First-principles data

Formula & Symmetry & System & Theory & Result & lab value \\
\hline
Ca₅Cu₂N₄ & P4/ncc & - & hybrid DFT (HSE06) & calculated minimum direct band gap 1.20 eV & - \\
Sc₅SbSe₄ & R3̄m & - & r2SCAN+rVV10 & ΔHf -1.69 eV/atom & - \\
In₃Te₄(0001) slab & R3̄m & - & r2SCAN+rVV10 & surface energy σ 0.15 J m-2 & - \\
Y₅SiS₄ & I4/m & - & Meep, on r2SCAN & extinction ratio of the wire grid at 248 nm 22.3 dB; 248 nm transmittance as a wire-grid polarizer 50 % & - \\
HfWSi & Pnma & - & DFT (r2SCAN) & D_calc 13.15 g/cm³; formation energy with respect to competing phases -34 meV atom⁻¹; atomization energy per atom 6.99 eV/atom; N(EF) 0.36 per eV per atom & - \\
potassium tetrasilicate (K₂Si₄O₉) & P1̄ & - & DFT (r2SCAN) & net magnetic moment μ 0.00 Bohr magnetons per atom & - \\
TlCuTiSe₃ & P2₁/m & - & hybrid DFT (HSE06) & calculated band gap Eg 0.93 eV & - \\
CaLaCrVO₆ & Pc & - & derived from displacements and Berry phases for the dielectric response (r2SCAN+U) & lowest polar phonon frequency 105 cm^-1 & - \\
La₆BO₆N₃ & Cmc2₁ & - & DFT (r2SCAN) & mean atomic volume 15.8 Å^3/atom & La6BO6N3 (Cmcm): volume 15.84 Å³/atom (diffraction) \\
ordered Mg₀.₈Zn₀.₂Se & R3m & - & Boltzmann equation in r2SCAN & off-diagonal share of the lattice thermal conductivity at 300 K from r2SCAN Boltzmann transport 0.92 %; ratio of κL in the most conductive direction to that in the least conductive at 300 K (Boltzmann transport, r²SCAN) 1.41; lowest principal lattice thermal conductivity at 300 K from the phonon Boltzmann equation with r2SCAN force constants 11.01 W/(m K); mean relative phonon linewidth at 300 K (r2SCAN) 0.8 %; κl,avg (300 K, phonon BTE, r2SCAN) 14.02 W/(m K) & - \\
pyrite-type copper diselenide & - & - & DFT (PBEsol) & ωln 12.3 meV; λL (clean limit) 69 nm; superconducting coherence length in the clean limit 113 nm; Fermi-surface variation of the superconducting energy gap Δ 36 %; λ × mean-squared phonon energy 145 meV² & - \\
MnCo₂Al₄ & I4/mmm & - & DFT (r2SCAN) & largest atomic magnetic moment 3.00 μ_B; saturation magnetic polarisation Js 0.17 T; abs((N_↑ − N_↓)/(N_↑ + N_↓)) at EF 35 %; E(lowest non-FM order) − E(FM) 10 meV per magnetic atom & - \\
Pd₁₄AlSi & P4/mmm & - & DFT (r2SCAN) & net magnetic moment μ 0.00 Bohr magnetons per atom & - \\
Cu3GeSe4 & I-42m & - & G0W0@r2SCAN & G0W0 electron lifetime at 2 eV 5.9 fs; single-shot GW inelastic MFP of excited electrons at 2 eV 1.5 nm; single-shot GW inelastic MFP of excited electrons at 5 eV 1.4 nm; quasihole lifetime at 2 eV from one-shot GW 1.4 fs; inelastic scattering length of holes at 2 eV in the G0W0 approximation 0.1 nm & - \\
ordered MgSe₀.₅S₀.₅ & P4̄m2 & - & G0W0 with spin-orbit coupling & calculated band gap Eg 4.81 eV & - \\
PbCu₂Te₂S & Imm2 & - & r2SCAN, intrinsic part, bands filled at 300 K & σSH (r2SCAN, spin ∥ spin current) 92 ħ/e S/cm; r2SCAN SHC 215 ħ/e S/cm & - \\
NdRe₂Ge₂ & C2/m & - & DFT (r2SCAN) & r2SCAN electron-phonon resistivity at 300 K in the lowest-resistivity direction 49.94 μΩ cm & - \\
thiospinel MnSc₂S₄ & - & - & DFT (r2SCAN) & mean atomic volume 21.3 Å^3/atom & volume 21.30 Å³/atom (diffraction) \\
Hf₃SiN & Cmcm & - & the bands' velocities (r2SCAN, with PBEsol's spin-orbit correction) & unscreened plasma frequency ωp from the r²SCAN functional 3.40 eV & - \\
Zr₂CuGe₄(041) slab & Cmcm & - & r2SCAN+rVV10 & vacuum work function 4.85 eV & - \\
ZnIn₂SnO₆ & R3 & - & r2SCAN+rVV10 & G 64 GPa; E-modulus 171 GPa & - \\
Hf₂Pd₃Hg(110) slab & P4mm & - & DFT (r2SCAN) & surface energy σ 1.49 J m-2 & - \\
ScInSe₂ & R3̄m & - & r2SCAN+rVV10 & compression modulus 48 GPa & - \\
MnCo₅Al₄ & R3̄m & - & DFT (PBEsol) & phonon-limited resistivity along the most conductive direction at 300 K 34.74 μΩ cm; magnitude of the mean spin polarization P of the phonon-limited conductivity 0.00 %; maximum current spin polarization in any direction (electron–phonon scattering only) 0.00 % & - \\
Cu2CdGeTe3Se & Cm & - & r2SCAN+rVV10 & G 23 GPa; E-modulus 61 GPa & - \\
Sc₆SbSe₃ & P2₁/m & - & DFT (r2SCAN) & net magnetic moment μ 0.00 Bohr magnetons per atom & - \\
LiVF₅ & C2/c & - & DFT (r2SCAN) & ΔHf -3.17 eV/atom & - \\
calcium orthostannate (Ca₂SnO₄) & Pbam & - & DFT (r2SCAN) & D_calc 4.79 g/cm³; formation energy with respect to competing phases -28 meV atom⁻¹; atomization energy per atom 5.40 eV/atom & - \\
alpha-calcium zinc phosphate & - & - & DFT (r2SCAN) & aa component of the lattice thermal conductivity tensor at 300 K (BTE with r2SCAN force constants) 2.49 W/(m K); κL along b at 300 K (r2SCAN, phonon BTE) 2.02 W/(m K); c-axis lattice thermal conductivity at 300 K from the Boltzmann transport equation with r2SCAN 2.17 W/(m K); mean free path above which phonons carry half of the heat at 300 K (Boltzmann transport, r²SCAN) 31.6 nm; average lattice thermal conductivity κL at 300 K without isotope scattering (Boltzmann transport equation, r2SCAN) 2.16 W/(m K); four-phonon scattering rate of heat-carrying phonons normalized to their total rate at 300 K (Boltzmann equation, r2SCAN functional) 19.4 % & - \\
CaY₂O₂(107) slab & I4/mmm & - & DFT (PBEsol) & surface energy σ 0.75 J m-2 & - \\
SrGa₃Ge & I4mm & wavelength: 633, thickness: 10 & r2SCAN+rVV10, from the optical spectrum & plasma frequency ωp of the free electrons 5.30 eV & - \\
brownmillerite dicalcium aluminate & - & - & r2SCAN+rVV10 & mean atomic volume 11.2 Å^3/atom & - \\